crystal & symmetry & expt. & theory & result \\
\hline
CaMg$_3$Ni$_2$H$_8$ & C2/c & - & r2SCAN+rVV10 & E$_{form}$ -0.35 eV/atom \\
SrNi$_{12}$B$_6$ & R$\bar{3}$m & volume = 10.42 Å³/atom (diffraction) & r2SCAN & mean atomic volume 10.1 Å3/atom \\
Ba$_2$AsI & R$\bar{3}$m & - & r2SCAN+rVV10 & calculated density 4.80 g/cm3; energy relative to the most stable decomposition products -69 meV per atom; crystal binding energy relative to isolated atoms 4.00 eV/atom \\
CaSbIO$_7$ & Imma & - & r2SCAN+rVV10 & mean atomic volume 13.8 Å3/atom \\